## orthorhombic Ta3As2P in Cmcm
PET-OMAD-S (machine-learned potential) results
bulk modulus K: 178 GPa

## (001) orthorhombic NbPdSi surface in Pnma, 7.4-Å-thick slab
PBEsol results
density of states within about 0.2 eV of the Fermi energy: 0.819 states/eV per atom

## (100) tetragonal ThPd2Si2 surface in I4/mmm, 4.2-Å-thick slab
r2SCAN results
avg. NN distance rNN: 2.540 angstrom
geometric slab thickness excluding atomic radii: 2.320 angstrom
minimum nearest-neighbour distance: 2.446 angstrom

## TiTaSiGe in Cm, (010) surface, 3.6 Å film
optB86b-vdW results
remark: doubtful: it includes the strain energy of another functional's geometry
E_surf: 2.0 J/m²

## (101) anti-ThCr2Si2-type Gd2BiO2 surface, 11.2-Å-thick slab
PBEsol results
maximum atom-resolved spin moment: 6.763 Bohr magnetons

## HfZrN2 in C2/m, (010) surface, 4.8 Å film
PBE results
E_vac − EF: 3.7 eV

## Si2SnGe in Pm
PET-OMAD-S (machine-learned potential) results
volume per atom: 24 Å³ per atom

## tetragonal ordered Hf0.2Zr0.4Ti0.4N in I4/mmm
PBE results
a-axis lattice constant: 3.158 angstrom
lattice constant c: 22.40 angstrom

## tetragonal Ga3P2As in I-4m2, neutral gallium monovacancy (next to 4 P), 30 atoms per supercell, pure elements as reference
LDA results
E_f: 4.2 eV

## monoclinic arsenic trisulfide (As2S3) in P2_1/c, atomically thin sheet, 2-layer stack
PBEsol results
electron affinity: 4.1 eV

## Sn4S7Te in R3m, Bi substituting for Sn (next to 6 S), 1 in 8
PBE results
remark: doubtful
net spin magnetisation per cell: 0.370 Bohr magnetons
maximum atom-resolved spin moment: 0.048 Bohr magnetons

## KNi2Se2 in I4/mmm, Rb substituting for K, 1 in 5
PBEsol results
remark: doubtful
lattice constant c: 12.92 angstrom

## alpha-silicon nitride in P31c, neutral nitrogen monovacancy (site 2 of 4), supercell of 28 atoms
PBE+D3(BJ) results
computed largest spacing between adjacent energy levels near the Fermi level: 2.358 eV
computed energy gap between occupied and unoccupied states: 0.000 eV
measured: undoped Si3N4 (P31c): optical gap 5.6 eV (powder, diffuse reflectance edge)

## tetragonal magnesium silver antimonide (MgAgSb) in I-4m2, sulfur replacing antimony, doped at 1 in 8, biaxially strained by +1.2% in the (001) plane
PBEsol results
substitution energy: 0.3 eV

## CuPt-ordered InAlP2 in R3m, (11-20) surface, 4.0 Å film
HSE06@PBE results
electron affinity: 3.4 eV

## (11-20) rhombohedral In2SbBi surface in R3m, 7.2-Å-thick slab
HSE06 results
computed Eg^dir: 0.715 eV

## (100) tetragonal ordered Ga0.8Al0.2As surface in I-4, 18.0-Å-thick slab
HSE06@PBE results
computed energy band gap: 1.5 eV
measured: Ga0.8Al0.2As (alloy, F-43m): band gap 1.76 eV (film, low temperature, -400 mV bias, photocurrent onset)

## wurtzite ZnO in P63mc, (10-10) surface, 11.2 Å film
PBEsol results
electron affinity: 5.0 eV
measured: electron affinity 4.6 eV ((10-10) face)

## orthorhombic ordered Zr0.5Ti0.5O2 in Pmn2_1
PBE results
computed Eg^dir: 3.391 eV
measured: Zr0.5Ti0.5O2 (alloy, Pbcn): band gap 3.65 eV (diffuse reflectance at room temperature)

## orthorhombic TaW3Mo2 in Amm2
SevenNet-0 (machine-learned potential) results
modulus of rigidity (Hill average): 32.97 GPa
Hill Young's modulus EH: 95.13 GPa
maximum zone-centre phonon frequency ω_max of the modelled cell: 188.3 1/cm
ΔE_mix vs. Fmmm W2Mo and Fmmm Ta2Mo: -93.35 meV atom⁻¹
νH: 0.443
polycrystalline longitudinal sound velocity: 4.532 km s⁻¹

## cubic sodium sulfide (Na2S) in Fm-3m, (110)-oriented surface, 15.8-Å-thick slab
PBE results
ionization potential: 4.6 eV

## tetragonal YGaAl2N4 in P-42m, zinc replacing aluminum, sublattice concentration 1/8
PBEsol results
a-axis lattice constant: 4.633 angstrom
lattice constant c: 4.638 angstrom
average nearest-neighbor distance at the 4-coordinate dopant site: 2.075 angstrom
atomic volume change ΔΩ/Ω0: 0.524 %

## (100) orthorhombic HfPtGe2 surface in Pmn2_1, 5.7-Å-thick slab
PBEsol results
E_surf: 1.5 J/m²

## monoclinic ordered Mg0.5Cd0.5Se0.75S0.25 in Cm
PET-OMAD-S (machine-learned potential) results
heat of formation: -0.9 eV/atom

## trigonal ordered Ga0.5Al0.5P in P3m1, neutral phosphorus monovacancy (next to 3 Al and 1 Ga), supercell of 36 atoms
PBE results
remark: doubtful
net spin magnetisation per cell: 0.248 Bohr magnetons
maximum atom-resolved spin moment: 0.047 Bohr magnetons

## monoclinic ordered In0.8Al0.2Sb in Cm
SevenNet-l3i5 (machine-learned potential) results
remark: without LO-TO splitting
highest Γ-point phonon frequency: 259 1/cm

## tetragonal NaCuSe in P4/nmm, neutral selenium monovacancy, 24 atoms per supercell, pure elements as reference
LDA results
E_f: 3.0 eV

## RuZnB4 in Pmm2, (110) surface, 7.3 Å film
PBE results
density of states within about 0.2 eV of the Fermi energy: 0.266 states/eV per atom

## FeCo2Ni in P3m1, neutral Co vacancy (next to 9 Co and 3 Fe), 36-atom cell, from the pure elements
PBEsol results
E_f: 2.1 eV

## cubic indium (In) in I-43d, (001)-oriented surface, 5.6-Å-thick slab
r2SCAN results
density of states within about 0.2 eV of the Fermi energy: 0.414 states/eV per atom

## (001) B1 hafnium carbide surface, 9.3-Å-thick slab
PBE results
E_surf: 1.8 J/m²
measured: HfC (phase not stated): mean surface energy 2.13 J/m² (1723 K, multiphase equilibrium)

## (110) beta-thorium tetrachloride surface, 9.0-Å-thick slab
r2SCAN results
ionization potential: 8.5 eV